{"compound": "Sc₄Zn₃AgSn₄", "space_group": "Imm2", "method": "N12", "cell volume per atom [Å^3/atom]": 19.5}
{"compound": "beta-NaS", "space_group": "P63/mmc", "method": "SOGGA11-X", "cell volume per atom [Å^3/atom]": 22.5, "observed": "NaS (R-3m): volume 26.23 Å³/atom (diffraction)"}
{"compound": "AgIr₇", "space_group": "P4/mmm", "method": "HSE06", "cell volume per atom [Å^3/atom]": 14.4}
{"compound": "ScNbAs", "space_group": "P4/nmm", "method": "PBEsol", "cell volume per atom [Å^3/atom]": 18.0}
{"compound": "Ir2RhP3I5Cl", "space_group": "Cm", "method": "rVV10", "cell volume per atom [Å^3/atom]": 25.7}
{"compound": "germanium ditelluride (GeTe₂)", "space_group": "P3̄m1", "method": "vdW-DF3-opt2", "cell volume per atom [Å^3/atom]": 27.5}
{"compound": "1T-SiTe2", "space_group": "P-3m1", "method": "r²SCAN", "cell volume per atom [Å^3/atom]": 29.5}
{"compound": "matlockite-type BaFCl", "method": "r2SCAN+D4", "cell volume per atom [Å^3/atom]": 23.2, "observed": "volume 23.56 Å³/atom (diffraction)"}
{"compound": "RuAu₃", "space_group": "Pm3̄m", "method": "LDA", "cell volume per atom [Å^3/atom]": 15.8}
{"compound": "LiMgPtSn", "space_group": "F4̄3m", "method": "PBEsol", "cell volume per atom [Å^3/atom]": 16.5, "observed": "volume 16.36 Å³/atom (diffraction)"}
{"compound": "YCoC2", "space_group": "Amm2", "method": "PBEsol", "cell volume per atom [Å^3/atom]": 11.7}
{"compound": "Hf₃TaN", "space_group": "Pm3̄m", "method": "r2SCAN+SOC", "cell volume per atom [Å^3/atom]": 17.5}
{"compound": "half-Heusler LiAlSn", "method": "PBEsol", "cell volume per atom [Å^3/atom]": 21.6}
{"compound": "LaPdSn", "space_group": "P6̄2m", "system": "+3% uniaxial strain parallel to [112̄0]", "method": "CHGNet 0.3.0 (machine-learned potential)", "cell volume per atom [Å^3/atom]": 24.8}
{"compound": "B2 VRu", "system": "(111) biaxial strain, ε = -2%", "method": "PET-OMAD-S (machine-learned potential)", "cell volume per atom [Å^3/atom]": 12.8, "observed": "unstrained VRu (Pm-3m): volume 13.37 Å³/atom (diffraction)"}
{"compound": "Ti₂S", "space_group": "P6₃/mmc", "method": "mBEEF", "cell volume per atom [Å^3/atom]": 15.9, "observed": "Ti2S (Pnnm): volume 14.72 Å³/atom (diffraction)"}